{"compound": "V3PtN", "space_group": "Pm-3m", "method": "BEEF-vdW", "bulk modulus [GPa]": 242}
{"compound": "Zn3SSeTe", "space_group": "Imm2", "system": "+1.5% [010] uniaxial strain", "method": "Stillinger-Weber (force field)", "ΔE vs. the undeformed cell [meV per atom]": 1.751, "σ (uniaxial, tension positive) [GPa]": 1.549}
{"compound": "Ti4MoIr3", "space_group": "I4/mmm", "method": "DFT (r2SCAN)", "bulk modulus [GPa]": 232}
{"compound": "Al2BiSbO8", "space_group": "Immm", "method": "DFT (PBEsol)", "frequency of the lowest Γ-point optical mode (negative values denote imaginary frequencies) [cm⁻¹]": 70.29}
{"compound": "HfMo2C2", "space_group": "R-3m", "method": "DFT (r2SCAN)", "mean atomic volume [Å³/atom]": 12.4}
{"compound": "ScTi2Mn3", "space_group": "P4/mmm", "method": "DFT (PBEsol)", "total magnetic moment per atom [Bohr magnetons per atom]": 0.54}
{"compound": "ordered CaHf0.5Zr0.5Sb2", "space_group": "P2/m", "method": "DFT (r2SCAN)", "DOS within ~0.2 eV of E_F [states/eV per atom]": 0.173}
{"compound": "Sn3Bi6Te11Se", "space_group": "Cm", "method": "r2SCAN+rVV10", "m_e* [m0]": 0.15}
{"compound": "AlSc2CSn", "space_group": "P4/mmm", "method": "DFT (PBEsol)", "mean atomic volume [Å³/atom]": 16.7}
{"compound": "GaAlO3", "space_group": "Cmcm", "method": "hybrid DFT (HSE06)", "calculated min. direct gap [eV]": 4.645, "measured": "GaAlO3 (alloy, R-3c): band gap 6.45 eV (film, XPS energy-loss onset)"}
{"compound": "Y2OS2", "space_group": "P2_1/c", "method": "hybrid DFT (HSE06)", "calculated min. direct gap [eV]": 3.707}
{"compound": "ordered Ga0.2In0.6Al0.2N", "space_group": "R3m", "method": "SevenNet-0 (machine-learned potential)", "bulk modulus [GPa]": 139}
{"compound": "RuCo2NiAl2", "space_group": "P3m1", "system": "at p = 7.5 GPa", "method": "r2SCAN+SOC", "total magnetic moment per atom [Bohr magnetons per atom]": 0.40}
{"compound": "ordered Ga0.125Al0.875P0.25As0.75", "space_group": "Pm", "system": "(100) biaxial strain, ε_∥ = +2%, ε_⊥ = 0", "method": "PET-MAD-S 1.6+D3(BJ) (machine-learned potential)", "ΔE vs. the undeformed cell [meV per atom]": 9.071, "mean biaxial stress (tension positive) [GPa]": 3.168}
{"compound": "RuCo3Ge3Si", "space_group": "R3", "method": "DFT (r2SCAN)", "remark": "doubtful: it includes the strain energy of another functional's geometry", "formation energy per atom [eV/atom]": -0.18}
{"compound": "Cd7STe6", "space_group": "R3m", "system": "(0001)-plane biaxial strain: +0.5%", "method": "hybrid DFT (HSE06)", "mean atomic volume [Å³/atom]": 34.0}
{"compound": "AgAlIBr3", "space_group": "P1", "method": "DFT (r2SCAN)", "calculated density [g cm⁻³]": 3.929, "average nearest-neighbor distance [angstrom]": 2.423, "cell parameter a [angstrom]": 6.173, "b lattice parameter [angstrom]": 6.224, "unit cell dimension c [angstrom]": 6.862, "first-shell ⟨d⟩ at the I site [angstrom]": 2.551}
{"compound": "Sr2BiSbO6", "space_group": "R-3", "method": "DFT (PBEsol)", "mean atomic volume [Å³/atom]": 14.8}
{"compound": "ordered Hf0.25Ti0.75O2", "space_group": "Immm", "system": "+1.6% [100] uniaxial strain, lateral dimensions fixed", "method": "r2SCAN+D3(BJ)-ATM", "remark": "doubtful", "m_e* [m0]": 1.11}
{"compound": "Ga4NP2As", "space_group": "Pmm2", "method": "DFT (LDA)", "mean atomic volume [Å³/atom]": 17.8}
{"compound": "RuGe2", "space_group": "I4/mcm", "method": "PET-MAD-S 1.6 (machine-learned potential)", "formation energy per atom [eV/atom]": -0.09}
{"compound": "LaNiO3", "space_group": "Imma", "method": "hybrid DFT (HSE06)", "DOS within ~0.2 eV of E_F [states/eV per atom]": 0.186}
{"compound": "rubidium ferrate (Rb2FeO4)", "space_group": "Cmcm", "system": "spin-restricted", "method": "DFT (PBEsol)", "remark": "doubtful", "total energy with respect to the ferromagnetically initialised solution [meV per Fe atom]": 529.6}
{"compound": "TiCr2AlC2", "space_group": "P63/mmc", "system": "+1% uniaxial strain along [0001]", "method": "HISS", "DOS within ~0.4 eV of E_F [states/eV per atom]": 0.180, "degree of spin polarisation around E_F [%]": -20.18, "maximum local spin moment [μ_B]": 2.338}